DFT results

compound  space group  system  observed  theory  remark  result
ordered W₀.₂Mo₀.₈  I4/m  +1.5% biaxial strain in the (100) plane, other dimensions held  -  DFT-PBE  -  density of states within about 0.2 eV of the Fermi energy 0.577 states/eV per atom
Au3 Cu1 Sn4  P2/m  -1.6% biaxial strain in the (010) plane  -  DFT-r2SCAN  -  computed band gap 0.00 eV
ordered Mg₀.₄Zn₀.₆O  Imm2  -  -  DFT-PBE  -  cell parameter a 3.277 Å; cell length b 16.35 Å; lattice parameter c 4.576 Å; D_calc 4.399 g/cm³; average nearest-neighbour interatomic distance 1.991 Å
Se  P3₁21  -  bulk modulus = 9.1 GPa (hexagonal, 298 K)  PBE+D4  -  B_0 30 GPa
rock-salt TiN  Fm-3m  -  C44 = 163 GPa (cubic), Poisson's ratio = 0.22 (ceramic), longitudinal speed of sound = 9.4 km/s (Brillouin scattering), transverse speed of sound = 5.72 km/s (Brillouin scattering), Debye temperature = 636 K (B1, calorimetric, computed per mole of metal atoms only, low-temperature specific heat)  MS2  -  stiffness matrix element C44 169.2 GPa; ν_H 0.229; longitudinal wave speed c_L in a polycrystal 10.35 km/s; S-wave velocity of the polycrystalline material 6.141 km/s; Debye temperature from elastic constants 956.4 K
ordered Mg₀.₅Zn₀.₅O  C2/m  -1.5% biaxial strain in the (001) plane  -  DFT-PBEsol  -  electron band mass 0.27 m_e
Ge6 S1 Se2 Te3  C2/m  -  -  DFT-PBEsol  -  average volume per atom 23.1 Å³ per atom
ordered AlSe₀.₅S₀.₅  P6̄m2  -  -  PBE+D3  -  stiffness matrix element C13 10.55 GPa; stiffness matrix element C33 39.63 GPa; stiffness matrix element C44 8.15 GPa; ν_H 0.260
Ag1 Na2 O4 Sb1  P6̄m2  -  -  SevenNet-0 (machine-learned potential)  -  lowest optical-branch frequency at the BZ center (negative for an imaginary mode) 18.08 cm^-1
Fe2CoPd  Pmmm  -1.5% biaxial strain in the (010) plane  -  DFT-PBEsol  -  distance from cobalt to the furthest atom in its first coordination sphere 2.929 Å; relative change in the (010) interplanar spacing 2.330 %
ordered Ga₀.₅Al₀.₅P  P4̄m2  +0.5% biaxial strain in the (001) plane  -  GFN1-xTB (tight binding)  without LO-TO splitting  top zone-centre optical mode 390 cm^-1
As2 In3 P1  P3m1  -  -  AM05  -  heat of formation -0.23 eV atom⁻¹
Ga1 N3 Sc2  P3̄m1  +2.4% biaxial strain in the (0001) plane, other dimensions held  -  LAK  -  harmonic average of the effective mass of holes over crystal directions 0.673 m_e; strain energy E_s 20.89 meV per atom; ⟨σ_∥⟩ (tension positive) 12.20 GPa
ZrTi3Si4  Pm  -  -  DFT-PBEsol  -  density of states within about 0.4 eV of the Fermi energy 0.390 states/eV per atom; energy difference ΔE with respect to the P21/m ordered configuration -0.586 meV per atom
Mo1 Re1 S8 Ta2  Cm  +1.2% biaxial strain in the (100) plane  -  PBE+D3(BJ)  -  average volume per atom 18.1 Å³ per atom
HfZrTi2O8  Cm  -3% uniaxial strain along [010]  -  DFT-PBEsol  -  computed direct band gap 3.450 eV
K2Pb2PSb  P3m1  on the lattice of K2Sn2PSb  -  PET-MAD-S 1.6 (machine-learned potential)  -  stiffness matrix element C44 18.73 GPa; ν_H 0.266; longitudinal wave speed c_L in a polycrystal 3.094 km/s; S-wave velocity of the polycrystalline material 1.748 km/s; Debye temperature from elastic constants 180.5 K
InSe  -  sheet, +4% uniaxial strain along a shortest lattice vector, other dimensions held  -  DFT-PBEsol  -  average nearest-neighbour interatomic distance 2.667 Å; out-of-plane distance between the outermost atoms 3.291 Å; min. In–1NN distance 2.667 Å; distance from indium to the furthest atom in its first coordination sphere 2.762 Å
As3 Ga1 In5 P3  Cm  -  -  PET-MAD-S 1.6 (machine-learned potential)  -  average volume per atom 26.1 Å³ per atom
Co3 Ir3 Mo1 Ta1  Amm2  +1.5% biaxial strain in the (010) plane  -  MACE-MPA-0 (machine-learned potential)  -  average volume per atom 13.8 Å³ per atom
Ge1 Hf2 O8 Zr1  R3m  -  -  BLYP  doubtful  electron band mass 2.43 m_e
AgBF4  Cmcm  -  -  DFT-HSE06  -  computed band gap 5.25 eV
O6 Th1 Ti2  C2/m  +3% uniaxial strain along [001]  -  LAK  -  harmonic average of the effective mass of holes over crystal directions 1.464 m_e
Nb1 P1  I4₁md  +1% biaxial strain in the (001) plane, other dimensions held  -  DFT-r2SCAN  -  lowest optical-branch frequency at the BZ center (negative for an imaginary mode) 178.1 cm^-1
Bi1 Br1  C2/m  -  -  HSE06@PBE  -  computed band gap 1.01 eV
Mo1 Nb1 S4  P6̄m2  -0.5% uniaxial strain along [11-20]  -  DFT (LDA)  -  density of states within about 0.2 eV of the Fermi energy 0.431 states/eV per atom
Al3 C4 Ti2  P6₃/mmc  -  -  revPBE  doubtful: it includes the strain energy of another functional's geometry  heat of formation -0.44 eV atom⁻¹
zinc-blende AlN  -  -  AlN (F-43m): highest zone-centre phonon = 646 cm⁻¹ (film, infrared spectroscopic ellipsometry)  DFT-PBE  without LO-TO splitting  top zone-centre optical mode 643 cm^-1
S1 Zr1  P4/nmm  -  -  DFT-PBE  -  basal-plane ρλ 6.888 10⁻¹⁶ Ω m²; ρ_0 × λ (∥ c) 23.85 10⁻¹⁶ Ω m²
InGaNAs  P3m1  -  -  DFT-r2SCAN  without LO-TO splitting  top zone-centre optical mode 505 cm^-1
N5 Ta3  Imm2  -3% biaxial strain in the (001) plane  unstrained N5 Ta3 (Cmcm): volume = 12.73 Å³/atom (diffraction)  DFT-PBEsol  -  average volume per atom 10.9 Å³ per atom
Pb2TiSnO6  P4mm  -  -  DFT-HSE06  -  computed band gap 2.93 eV